Simulation summary

At the revPBE level, the (100) surface of RuIr [C2/m] (4.4 Å film) shows an electronic DOS in a window of about ±0.2 eV centered on the Fermi energy of 1.498 states/eV per atom.
According to r2SCAN+rVV10, a (0 1 0)-oriented surface of TaNb2CN2 [Immm] (film thickness 4.4 Å) has an E_vac − E_F of 3.15 eV.
According to PBE+D3(BJ), a sheet of AgAlCl4 [C2/m] (2 layers) has an electron affinity of 3.42 eV.
According to SevenNet-0 (machine-learned potential), InTaS2Se2 [P21/c] has a formation energy of -0.52 eV per atom.
At the HSE06@PBE level, ordered AlP0.25Sb0.5As0.25 [Cm] shows a theoretical E_gap of 1.53 eV.
According to MACE-MPA-0 (machine-learned potential), Al5Ga3C2O8 [P1] has a polycrystalline transverse sound velocity of 3.941 km/s and an elastic Debye temperature θ_D of 554.8 K.
At the PBE level, ordered CuIn0.5Ga0.5Se2 [I-4] shows a cell parameter a of 5.777 Å and a lattice parameter c of 11.54 Å.
At the PBEsol level, a (1 1 0)-oriented surface of ordered Mg0.8Zn0.2O [C2/m] (film thickness 5.6 Å) shows an electron affinity of 3.37 eV.
According to HSE06@PBE, a (0 1 0)-oriented surface of ordered Ge0.25Si0.75O2 [Immm] (film thickness 9.0 Å) has an electron affinity of 4.13 eV.
According to PBE, In3As2P [Cmc21] (remark: doubtful: so small a gap may close between the k-points) has a theoretical E_gap of 0.07 eV. Experiment gives In3As2P (alloy, F-43m) a band gap of 0.7 eV (0 K, transmission edge and photoluminescence).
At the PBEsol level, the point defect N_C^{0} in Zr4CN [Cmmm] (24-atom simulation cell, with respect to the elemental phases) shows an E_form of -2.30 eV.
According to PBEsol, BaPbSn2O6 [Fm-3m] (remark: doubtful) has an orientationally averaged effective hole mass (harmonic average) of 1.131 m₀.